DFT results

PBEsol predicts that K2PbHfSe4 [#10] (remark: doubtful) has a mean electronic relative permittivity of 8.219 and a long-wavelength refractive index (mean over directions) of 2.867.
MACE-MPA-0 (machine-learned potential) gives Gd2Co2B3C [#1] (external pressure of 1.5 GPa) a volume of 13 Å³ per atom.
BLYP gives Sr2Au6In [#225] (external pressure of 0.5 GPa) (remark: doubtful) a density of states within about 0.2 eV of the Fermi level of 0.242 states/eV per atom.
SCAN gives ZrCrSe4 [#10] a net moment of 0.4 μB per atom.
HSE06 gives Sn7Si2C [#160] (remark: doubtful: it includes the strain energy of another functional's geometry) an energy of formation of 0.6 eV per atom.
mBJ gives Al8P7As [#42] (remark: doubtful) a hole mass (harmonic mean over directions) of 0.408 m_e.
PBEsol gives WCo5 [#65] (cell parameters taken from MnCo5) a theoretical band gap of 0.0 eV.
PBEsol+DMFT gives Pt3Ir2Co5 [P3m1] a largest lasting moment of a d shell in the paramagnet of 1.209 μB, a largest instantaneous moment of a d shell of 1.766 μB and a mass enhancement of the quasiparticles of 2.375.
r2SCAN gives LaAgF4 [#123] a bulk modulus of 74 GPa.
LDA predicts that CoNiCu [#156] (external pressure of 12 GPa) has a density of states within about 0.2 eV of the Fermi level of 0.983 states/eV per atom, a mean Fermi velocity of 3.135 10⁵ m/s, a spin polarisation near the Fermi level of -60.07 %, a largest spin moment on one atom of 1.401 μB, a magnetocrystalline anisotropy (positive for an easy axis) of 0.048 meV/atom and a magnetocrystalline anisotropy per volume (positive for an easy axis) of 0.773 MJ/m³.
PBEsol gives Ba2Si3O8 [#4] (-1.5% biaxial strain parallel to (001)) (remark: doubtful: the cell isn't fully relaxed) a static permittivity of 9. Experiment gives unstrained Ba2Si3O8 (P21/c) a static permittivity of 8.2 (polycrystal, 98.6% dense, Hakki-Coleman resonator).
PBEsol predicts that HfPtO4 [#109] has a lowest optical phonon at the zone centre (negative if imaginary) of 86.20 cm⁻¹.
PET-OMat-S (machine-learned potential) predicts that Rh2Pd3Pt3 [#21] has an energy of formation of 0.0 eV per atom.
HSE06+BSE predicts that SnGaSiN3 [#9] has a median energy of the optical transitions of 5.293 eV.
r²SCAN+SOC predicts that MgMnSe2 [#123] (remark: not the ground state) has a net moment of 1.2 μB per atom.
r²SCAN+rVV10 gives Ba2Bi2O7 [#12] (-1.2% biaxial strain parallel to (010)) a theoretical band gap of 1.5 eV.
PBEsol gives MgHgZn2Te4 [#5] an energy relative to the I-42m order of -6.388 meV/atom.
PBEsol predicts that CdAs2 [#33] has a theoretical smallest direct gap of 0.869 eV.
TPSS gives HfZrSnO6 [#156] a theoretical band gap of 2.9 eV.
r²SCAN+rVV10 gives InGa4N5 [Cm] (at 6 GPa) a hole mass (harmonic mean over directions) of 0.376 m_e.
HSE06 predicts that CsNa2Bi [#225] (cell parameters taken from CsNa2Sb) has a mean electron mass of 0.06 electron masses.
LDA gives CsKGe2As2 [#156] (remark: doubtful: the gap is so narrow that the bands may be inverted) a hole mass (harmonic mean over directions) of 0.200 m_e.
r2SCAN gives AgAl3 [#194] a volume of 18 Å³ per atom.
PBEsol gives In8As3Sb5 [#160] a theoretical band gap of 0.0 eV.